ilmenite-type ZnSnO3 (space group R-3) | DD-RSH-CAM | calculated max. energy gap near E_F 4.721 eV | calculated energy gap between occupied and unoccupied states 4.721 eV; vs experimental value: optical gap 3.7 eV (at an unstated temperature, by optical absorption)
NaTaBr6 (space group C2/m, #12), ultrathin sheet, 2 layers | rVV10 (remark: doubtful) | m_e* 1.46 m_e
Fr2NaAlCl6 (space group Fm-3m, #225), Pb atom occupying a Na lattice site (PbNa), 1 in 4 | HSE06 | calculated max. energy gap near E_F 4.772 eV | calculated energy gap between occupied and unoccupied states 0.000 eV | total spin moment per cell 1 μB | largest on-site spin moment 0.316 μB
ordered BaRuAs0.25P0.75 (space group I4mm, #107) | r2SCAN | bulk modulus B 37 GPa
Sn7Ge2Si5 (space group Imm2, #44), Al atom occupying a Sn lattice site (AlSn) (site 6 of 7), 1 in 14 | WC (remark: doubtful: it includes the strain energy of another functional's geometry) | substitution energy E_sub 0.01 eV
Na2TiO3 (space group C2/c), (001) surface, 5.0 Å film | PBEsol | surface energy 0.78 J m-2
Ca2MgPd2(100) slab (space group Immm, #71), 10.8 Å film | r2SCAN | vacuum work function 3.15 eV
CN (space group Pnnm, #58), As atom occupying a C lattice site (AsC), 1 in 16 | PBEsol | total spin moment per cell 1 μB | largest on-site spin moment 0.154 μB
zircon-type TmVO4(100) slab, 7.1 Å film | HSE06 | calculated energy gap 4.64 eV; vs experimental value: bulk TmVO4 (I41/amd): band gap 3.7 eV (optical measurement)
ordered MoS1.5Te0.5 (space group P-3m1, #164), neutral antisite Te on the S sublattice (TeS) (site 2 of 3), 36-atom cell, from the pure elements | MACE-MPA-0+D3(BJ) (machine-learned potential) | defect formation energy 1.25 eV
ZrAl3 (space group C2/m), neutral Al vacancy (site 1 of 3), 32-atom cell, Al-rich | PET-MAD-S 1.6 (machine-learned potential) | defect formation energy 1.55 eV
Fe2NiGa inverse Heusler alloy, neutral antisite Ga on the Ni sublattice (GaNi), 32-atom cell, from the pure elements | SevenNet-0 (machine-learned potential) | defect formation energy 0.58 eV